When monazite-type CePO₄ is calculated with revPBE, the net spin moment is 0.17 μB per atom.
When rock-salt KF is calculated with rev-vdW-DF2, the zone-centre transverse optical phonon frequency is 189 cm^-1. In the lab, it shows a zone-centre TO phonon of 191 cm⁻¹ (table mostly at 300 K).
When perovskite NiKF₃ is calculated with revPBE, the stiffness matrix element C33 is 116 GPa, the stiffness matrix element C44 is 32.5 GPa and the stiffness matrix element C66 is 32.5 GPa.
When NaScSe₂O₆ (Pnma) is calculated with LAK, the E_f is -1.90 eV per atom.
We ran G₀W₀@HSE06 on SrBi₂Nb₂O₉ (strontium bismuth niobium oxide) (Cmc2₁) (r2SCAN-optimized structure) and found that its calculated lowest direct bandgap is 4.25 eV. Experimentally, it has a band gap of 3.43 eV (powder, UV-visible absorption edge).
When Ce7Ni3 (P63mc) is calculated with GGA-PBE, the stiffness matrix element C33 is 82.7 GPa, the stiffness matrix element C44 is 16.8 GPa and the stiffness matrix element C66 is 16.0 GPa.
We ran vdW-DF2 on C40 CrSi2 (P6222) and found that its mean atomic volume is 12.5 Å³ per atom. Experiment gives it a volume of 12.02 Å³/atom (diffraction).
We ran vdW-DF3-opt2 on skutterudite Os₄CeP₁₂ and found that its bulk elastic modulus is 179 GPa. Experiment gives it a bulk modulus of 150 GPa (filled skutterudite, LaFe4P12 type, x-ray diffraction).
We ran r2SCAN0 on β-PbO2 (P42/mnm) and found that its E_f is -0.89 eV per atom. When it is measured, the formation enthalpy is -274.5 kJ/mol (PbO2-I, powder, 298 K, reaction calorimetry).
We ran SCAN on phenacite (Be₂SiO₄) and found that its bulk elastic modulus is 191 GPa. Experimentally, Be2SiO4 (R-3) has a bulk modulus of 212.8 GPa (phenacite, single crystal, 298 K, adiabatic).
When BiCuOSe (P4/nmm) is calculated with BLYP, the E_f is -0.60 eV per atom.
When Cr₂CdSe₄ spinel is calculated with GGA-PBEsol, the local spin moment on Cr is 2.80 Bohr magnetons.
When intermetallic LuAg₂ (I4/mmm) is calculated with BLYP, the a-axis length is 3.766 Å and the cell length c is 9.250 Å. Experiment gives it a = 3.628, c = 9.113 Å (MoSi2 type).
When beta-AgI (after r2SCAN+rVV10 structural relaxation) is calculated with PBE0, the calculated band-gap energy is 3.19 eV. When it is measured, the band gap is 2.8 eV (wurtzite, 300 K).
We ran AM05 on zinc-blende BAs and found that its a-axis length is 4.765 Å. When it is measured, a = 4.77 Å (zincblende).
We ran optB88-vdW on chalcopyrite FeCuS₂ and found that its local spin moment on Fe is 2.91 Bohr magnetons. Measurements on FeCuS2 (I-42d) find an ordered moment of 3.9 μB (chalcopyrite, for Fe).